Computed values

compound, space group, system, functional, remark, calculated band gap E_g [eV], expt.
orthorhombic ScIn₃GaN₅ (100) surface, "Imm2, no. 44", film 6.9 angstroms in thickness, HSE06, "doubtful: the cells may differ in a second way, such as a distortion that only some of them made, so their differences needn't come from the stated change", 1.36, -
rhombohedral Ir₃Cu₂ (10-11) surface, "R-3m, no. 166", film 9.2 angstroms in thickness, HSE12s, -, 0.00, -
tetragonal Y₂CoZn (110) surface, "P4/mmm, no. 123", film 7.2 angstroms in thickness, HSEsol, -, 0.00, -
SnSi6C, Cm, "(010) surface, 3.6 Å film", TM, -, 0.55, -
tetragonal SrNi₂Ga₂ (100) surface, "I4/mmm, no. 139", film 12.4 angstroms in thickness, r²SCAN+rVV10, -, 0.00, -
SrNa2S2, P-3m1, -, BEEF-vdW, -, 3.01, -
tetragonal Ir₃Co, "I4/mmm, no. 139", -, PBEsol+DMFT, -, 0.00, -
YPt₂Sn, -, "film, in (10-10) orientation,, ca. 12 Å thick", HSE06, -, 0.00, -
rhombohedral BiSbTe₃, "R3m, no. 160", "2D form, 3 monolayers", HSE03, -, 0.63, -
cubic TiIrCuAl (110) surface, "F-43m, no. 216", film 6.4 angstroms in thickness, HSE06, -, 0.00, -
ZrPtZnIn, -, "(110) film, about 9 Å thick, with Cd for the outermost In", HSE06, -, 0.00, -
RbCdInIBr5, P1, -, r2SCAN, -, 2.92, -
tetragonal CaLa₂ThN₄ (100) surface, "I4/mmm, no. 139", film 7.7 angstroms in thickness, HSEsol, -, 2.04, -
BaAl2S4, Cccm, -, GW (G0W0@PBE), -, 5.13, "BaAl2S4 (cubic, Pa-3): band gap 4.1 eV"
rhombohedral SiSbTe₃, "R-3, no. 148", -, r²SCAN+D3(BJ), -, 0.74, "band gap 0.6 eV (powder, optical absorption edge)"
CaScZnGa, -, "(110) film, about 7 Å thick", vdW-DF-cx, -, 0.00, -